{"formula": "BiAsO4", "sg": "I41/a", "xc": "r2SCAN with spin-orbit coupling", "VB-edge spin splitting Δv from r2SCAN [meV]": 0.000, "r2SCAN-calculated Rashba SOC parameter α of the VB edge [eV Å]": 0.00, "r2SCAN spin splitting at the conduction band minimum [meV]": 0.000, "Rashba coupling strength αR at the bottom of the conduction band in r2SCAN [eV Å]": 0.00, "r2SCAN VBM valley splitting [meV]": 0.000}
{"formula": "Ba2MgB6O12", "sg": "R-3", "xc": "r2SCAN+U, scaled to measurement", "Mn²⁺ luminescence energy from r2SCAN+U [eV]": 1.97}
{"formula": "HO–Si–NH–Si(O)–NH2 dimers at −1% strain", "xc": "DFT (PBE)", "ΔE(strain + steric) [eV per dimer]": 0.35}
{"formula": "CoRhO3", "sg": "Pna21", "case": "(100) surface plane, no spin", "xc": "r2SCAN meta-GGA", "vacuum work function [eV]": 5.8}
{"formula": "RbZnF3", "sg": "P63/mmc", "case": "ion: Zn, by: vacancy, directions: 1", "xc": "r2SCAN (on a learned potential's structures, which DFT didn't relax again where its forces were small, with any size correction from that potential's own relaxations)", "Zn migration energy Em (vacancy mechanism) [eV]": 0.68}
{"formula": "MoO2Br2", "sg": "Cc", "xc": "r2SCAN+D4", "density ρ [g cm⁻³]": 4.21, "signed distance to the hull of all other phases (positive above) [meV atom⁻¹]": -38}
{"formula": "GaP, doped with 10^17 cm⁻³ C, grown at 950 °C with anion share 0", "xc": "Our DFT code (r2SCAN)", "log10 hole carrier concentration (cm-3)": 16.98, "acceptor binding energy [eV]": 0.0392, "log₁₀ of the solute saturation concentration in cm⁻³": 16.74, "supersaturation expressed as a chemical potential difference [eV]": 0.0665}
{"formula": "Er3Pt2", "sg": "R-3", "case": "(10-11) surface plane", "xc": "r2SCAN meta-GGA", "surface energy σ [J m-2]": 1.1}
{"formula": "LuHfCo2", "sg": "Fm-3m", "xc": "r2SCAN meta-GGA", "average volume per atom [Å^3/atom]": 17}
{"formula": "GaN: GaN with 1 F, 1 O and 2 H added, and 1 Ga and 1 N removed, in charge state −1, structure 0a6bfa", "xc": "Our DFT code (PBEsol)", "ΔE vs. initial structure [eV]": 0.35}
{"formula": "Y2CuO2Br3", "sg": "P21/m", "xc": "a learned potential, on a structure that the potential relaxed and DFT didn't", "equilibrium volume V0 from ML force field relaxation only (no DFT relaxation) [Å^3/atom]": 21.69, "energy of formation ΔEf from a machine-learned interatomic potential at the geometry optimized with that potential rather than DFT [eV/atom]": -2.563, "MLIP energy above competing phases (MLIP-relaxed structure, no DFT relaxation) [meV atom⁻¹]": 35}
{"formula": "TaO(PO4)", "sg": "C2/c", "xc": "HSE06 hybrid DFT", "calculated smallest direct band-gap energy Eg,dir [eV]": 5.26}
{"formula": "rock-salt ScSb", "sg": "Fm-3m", "xc": "BEEF-vdW, with faces that a learned potential relaxed and DFT didn't", "formation energy of a 5 nm nanoparticle from MLIP-relaxed slabs (no DFT relaxation) [eV/atom]": -0.724}
{"formula": "GaAs:Be ([Be] = 10^18.36 cm⁻³, growth temperature 500 °C, anion share 0.57)", "xc": "HSE (33% exact exchange) defect energies in mass action", "log10 hole carrier concentration (cm-3)": 18.36, "supersaturation expressed as a chemical potential difference [eV]": -0.307}
{"formula": "ScZnAsO", "sg": "R-3m", "xc": "HSE06+D3", "calculated smallest direct band-gap energy Eg,dir [eV]": 1.17, "density ρ [g cm⁻³]": 5.56}
{"formula": "1.5 µm of AlGa3As3P, doped to 1e15 cm⁻³", "xc": "VASP (mBJ)", "remark": "an upper limit", "base-10 logarithm of the tunnel current density at breakdown [A/cm²]": -20}
{"formula": "Nd3YTi4O14", "sg": "R-3m", "xc": "r2SCAN meta-GGA", "shear modulus [GPa]": 105, "E [GPa]": 267}
{"formula": "Ba2Mo3ReP4", "sg": "P42/mcm", "xc": "DFT (PBE)", "total magnetic moment per atom [μB/atom]": 0.0}
{"formula": "hBN with C on B(0,0) B(1,1) N(-1,-1) N(0,0) N(1,1) and O on N(-1,0) at (+0.8, +0.8)% strain", "xc": "r2SCAN ΔSCF energy and orbital transition dipole, with a fixed refractive index", "radiative lifetime τ_rad [ns]": 1.80}
{"formula": "Cl–Si5–H stretched by 1.5% and charged with 24×10¹² holes per cm²", "xc": "Our DFT code (LDA, charged gate)", "Stark shift ΔEg [meV]": -2, "gate voltage [V]": -3.04, "CET [nm]": 1.50}
{"formula": "NV⁻ in (0, 0, +1.5)%-strained diamond", "xc": "ΔSCF r2SCAN", "ZPL energy [eV]": 1.942}
{"formula": "GaAs", "xc": "r2SCAN+rVV10", "average volume per atom [Å^3/atom]": 22, "experimental value": "volume 22.59 Å³/atom (diffraction)"}
{"formula": "half-Heusler LuPtBi", "xc": "r2SCAN+rVV10", "density ρ [g cm⁻³]": 13.44, "signed distance to the hull of all other phases (positive above) [meV atom⁻¹]": -169, "cohesive energy (E_coh) [eV/atom]": 5.51, "N(EF) [per eV per atom]": 0.03}
{"formula": "ThNF", "sg": "R-3m", "case": "(0001) surface plane", "xc": "r2SCAN meta-GGA", "surface energy σ [J m-2]": 0.4}
{"formula": "Na2PbCl6", "sg": "P-31m", "xc": "HSE06 hybrid DFT", "calculated smallest direct band-gap energy Eg,dir [eV]": 2.33}
{"formula": "UCu2Sn2", "sg": "P4/nmm", "xc": "r2SCAN meta-GGA", "average volume per atom [Å^3/atom]": 21}
{"formula": "CaZn2As2", "sg": "P-3m1", "xc": "r2SCAN+rVV10", "average volume per atom [Å^3/atom]": 21, "experimental value": "volume 21.03 Å³/atom (diffraction)"}
{"formula": "K3Au3Sb2", "sg": "R-3m", "xc": "HSE06 hybrid DFT", "calculated band gap [eV]": 1.4}
{"formula": "3C-SiC:NV⁻ at an applied strain of (−1.5, −1.5, 0)%", "xc": "VASP (PBE, k-mesh)", "ZPL energy [eV]": 1.052, "total Huang–Rhys factor S": 1.42, "radiative lifetime τ_rad [ns]": 77.1}
{"formula": "Tm3Cu4Si4", "sg": "Immm", "case": "no spin", "xc": "r2SCAN meta-GGA", "density ρ [g cm⁻³]": 7.90, "N(EF) [per eV per atom]": 0.396}
{"formula": "Mg3Ga8TeO18", "sg": "P3", "xc": "r2SCAN meta-GGA", "formation energy [eV/atom]": -2.1}
{"formula": "AcIn", "sg": "Pm-3m", "xc": "r2SCAN+rVV10", "density ρ [g cm⁻³]": 8.33, "cohesive energy (E_coh) [eV/atom]": 3.80, "N(EF) [per eV per atom]": 0.564}